First-principles data

According to HSEsol, BaSbCl in Pnma has a theoretical direct gap Eg^dir of 0.36 eV, a crystallographic density Dx of 5.35 g/cm³ and an energy relative to competing phases of -11 meV per atom. At the r2SCAN meta-GGA level, Li3BiF6 in Pmn21 shows a mean atomic volume of 11.1 A^3/atom. At the HSE06 hybrid DFT level, CaSnSe2 in R-3m shows a theoretical band gap of 1.44 eV. According to DFT (PBE), Ac2Co17 in R-3m has a crystallographic density Dx of 9.36 g/cm³, an energy relative to competing phases of 42 meV per atom, an E_coh per atom of 4.85 eV per atom and a density of states at the Fermi energy of 1.26 per eV per atom. According to r2SCAN+rVV10, from the elastic constants, BaMgHgAs2 in I-4m2 has a longitudinal sound velocity vl (polycrystalline average) of 3.45 km/s, a polycrystalline transverse sound velocity of 1.83 km/s and a θD from the elastic constants Cij of 201 K. According to r2SCAN meta-GGA, Ti2B5 in R-3m has a K0 of 254 GPa. According to r2SCAN meta-GGA, Be4(BO4)(PO4) in I-4 has a magnetization M of 0.00 μB per atom. According to r2SCAN meta-GGA, LiEu2CuSb2 in P-6m2 has a largest atom-resolved magnetic moment of 6.89 μ_B, a μ0M of 1.07 T, a modulus of the electron spin polarization P(EF) of 100 % and a FM stabilisation energy against the most favourable competing order of 5 meV per magnetic atom. In the lab, K2ZrGe2O7 (C2/c) shows a volume of 14.42 Å³/atom (diffraction). According to r2SCAN meta-GGA, K2ZrGe2O7 in C2/c has a mean atomic volume of 14.5 A^3/atom. According to HSE06 hybrid DFT, LiZrAsS in R3m has a theoretical band gap of 0.49 eV. According to r2SCAN meta-GGA, Cr3GeC in Pm-3m has a mean atomic volume of 12.6 A^3/atom. At the DFT (PBE) level, Sc5NiSi3 in P63/mcm shows a crystallographic density Dx of 3.68 g/cm³, an energy relative to competing phases of 116 meV per atom, an E_coh per atom of 4.99 eV per atom and a density of states at the Fermi energy of 0.80 per eV per atom.